Calculations on VWMo2Si8 (Pmmm) with PET-OMat-S (machine-learned potential) (remark: without LO-TO splitting) yield a top optical phonon of 444 cm-1.

Calculations on SrSiO3 (Pm-3m, #221) (P = 15 GPa) with SG4 yield a lowest optical phonon at the zone centre (negative if imaginary) of 276.8 cm⁻¹, a mean electronic relative permittivity of 3.926, a long-wavelength refractive index (mean over directions) of 1.981 and a birefringence (extraordinary less ordinary index) of 0.000. In experiments on SrSiO3 (monoclinic) at ambient pressure, the refractive index is 1.637 (at 589 nm, larger of two listed indices).

Calculations on Au2TeS (Cmc2_1, #36) with HSE03+SOC (remark: doubtful: it relaxed to a cell whose proportions differ from the given one's by over 8%) yield a calculated band gap of 0.00 eV.

Calculations on Nb2S5 (C2/m, #12) with DFT (PBEsol) yield a density of 3.163 g/cm³, a mean distance to the nearest neighbour of 2.259 Å, a lattice constant a of 14.54 Å, a lattice constant b of 4.617 Å, a lattice constant c of 5.415 Å and a β of the conventional cell of 90.56 °.

With PBEsol+D3(BJ), we obtain for CsBC (P-6m2, #187) (remark: without LO-TO splitting) a top optical phonon of 752 cm-1.

Calculations on Al2CS (I-42d, #122) with DFT-LDA yield an energy of formation of -0.66 eV/atom.

With SCAN, we obtain for Ti2RuRh (Fm-3m, #225) a volume of 14.3 Å³/atom.

With DFT (PBEsol), we obtain for Na3InI2Cl4 (P-1) (+1% biaxial strain in the (001) plane) a lowest optical phonon at the zone centre (negative if imaginary) of 32.66 cm⁻¹.

Calculations on RuPtCuAl (Pmmm, #47) with DFT (PBEsol) yield a lowest optical phonon at the zone centre (negative if imaginary) of 94.90 cm⁻¹.

Calculations on Ga2Se2Te (Immm, #71) with DFT-LDA (remark: without LO-TO splitting) yield a top optical phonon of 218 cm-1.

Calculations on Ga2S2Te (I4_1md, #109) with r²SCAN+D3(BJ) yield a mean electronic relative permittivity of 5.832, a long-wavelength refractive index (mean over directions) of 2.415 and a birefringence (extraordinary less ordinary index) of -0.082.

Calculations on InBNP (R3m, #160) (P = 10 GPa) with HSE06 hybrid DFT yield a calculated smallest direct gap of 1.100 eV.

Calculations on InAlN2 (R-3m, #166) with DFT (PBEsol) yield a volume of 10.4 Å³/atom.

Calculations on BaCa2PBi (P4mm, #99) with DFT (PBEsol) yield a mean electron mass of 0.19 m_e.

With SCAN, we obtain for Sr3CaSe8 (P2) (remark: doubtful) a hole mass (harmonic mean over directions) of 1.016 m_e.

With B1WC, we obtain for InGaZnO4 (R3m) (-3% biaxial strain in the (11-20) plane) a calculated band gap of 2.75 eV. As measured, unstrained InGaZnO4 (R-3m) has a band gap of 3.27 eV (powder, optical gap).

With DFT-LDA, we obtain for Ta3CuAl2 (Pm, #6) (remark: doubtful: it includes the strain energy of another functional's geometry) an energy of formation of -0.01 eV/atom.

Calculations on SrCaCu2Si2 (P4mm, #99) with DFT (PBEsol) (remark: without LO-TO splitting) yield a top optical phonon of 295 cm-1.

Calculations on NiAs-type CoS (P63/mmc) with HSE06 hybrid DFT yield a lowest optical phonon at the zone centre (negative if imaginary) of 141.1 cm⁻¹.

With DFT (PBEsol), we obtain for Ca2La4Pd5Pt (I4/mmm, #139) a longitudinal speed of sound in a polycrystal of 3.451 km/s, a transverse speed of sound in a polycrystal of 1.645 km/s and an elastic Debye temperature of 194.1 K.

Calculations on BaVNiP2 (I-4m2) (+1.6% biaxial strain in the (110) plane, other dimensions held) with SevenNet-0 (machine-learned potential) (remark: without LO-TO splitting) yield a top optical phonon of 309 cm-1.

Calculations on B19 TiPt (Pmma, #51) ((001) in-plane biaxial strain of -2%) with EAM (force field) yield a lowest optical phonon at the zone centre (negative if imaginary) of 57.74 cm⁻¹.

With M06-SX, we obtain for In3AlP4 (Pmm2) (on the lattice of In3AlAs4) a calculated smallest direct gap of 1.306 eV. Experiment gives In3AlP4 (alloy, P63mc) a band gap of 2.05 eV (nanostructure, 300 K, cathodoluminescence).

With DFT (PBEsol), we obtain for Mg3BN3 (P4/mmm, #123) a volume of 10.6 Å³/atom. Experimentally, Mg3BN3 (P63/mmc) has a volume of 12.46 Å³/atom (diffraction).